Calculated properties

With hybrid DFT (HSE06), we obtain for CeMn2Ge4O12 (P4/nbm) a sizes of the largest moments within atomic spheres (Mn) of 4.23 μB.
Calculations on chenite Pb4CuS2O14H6 with hybrid DFT (HSE06) yield a sizes of the largest moments within atomic spheres (Cu) of 0.76 μB.
With hybrid DFT (HSE06), we obtain for Na2FePdO4 (P2/m) a sizes of the largest moments within atomic spheres (Fe) of 4.01 μB, a sizes of the largest moments within atomic spheres (Pd) of 0.57 μB and a sizes of the largest moments within atomic spheres (O) of 0.20 μB.
Calculations on triclinic PtCuF6 (P-1, no. 2) with hybrid DFT (HSE06) yield a sizes of the largest moments within atomic spheres (Cu) of 0.84 μB.
Calculations on TlPdI2Br6 (P1) with hybrid DFT (HSE06) yield a sizes of the largest moments within atomic spheres (Pd) of 0.46 μB and a sizes of the largest moments within atomic spheres (Br) of 0.12 μB.
Calculations on monoclinic UGa2SrBr8 (P2/m, no. 10) with hybrid DFT (HSE06) yield a sizes of the largest moments within atomic spheres (U) of 1.94 μB.
Experimentally, FeCaGe2O6 (C2/c) has an ordered moment of 4.4 μB (for Fe, 4 K, neutron powder diffraction). With hybrid DFT (HSE06), we obtain for monoclinic FeCaGe2O6 (C2/c, no. 15) a sizes of the largest moments within atomic spheres (Fe) of 3.48 μB.
Calculations on monoclinic HoB12H12 (C2/c, no. 15) with hybrid DFT (HSE06) (remark: 4f moments left out) yield a sizes of the largest moments within atomic spheres (Ho) of 0.20 μB.
Calculations on triclinic CrSO4·5H2O (P-1, no. 2) with hybrid DFT (HSE06) yield a sizes of the largest moments within atomic spheres (Cr) of 3.18 μB.
Calculations on monoclinic FeNa3O3 (Cc, no. 9) with hybrid DFT (HSE06) yield a sizes of the largest moments within atomic spheres (Fe) of 3.73 μB and a sizes of the largest moments within atomic spheres (O) of 0.22 μB.
Calculations on triclinic VCrO3 (P1, no. 1) with hybrid DFT (HSE06) yield a sizes of the largest moments within atomic spheres (Cr) of 2.43 μB and a sizes of the largest moments within atomic spheres (V) of 1.51 μB.
With hybrid DFT (HSE06), we obtain for BaLu2CuO5 (Pnma) a sizes of the largest moments within atomic spheres (Cu) of 0.71 μB.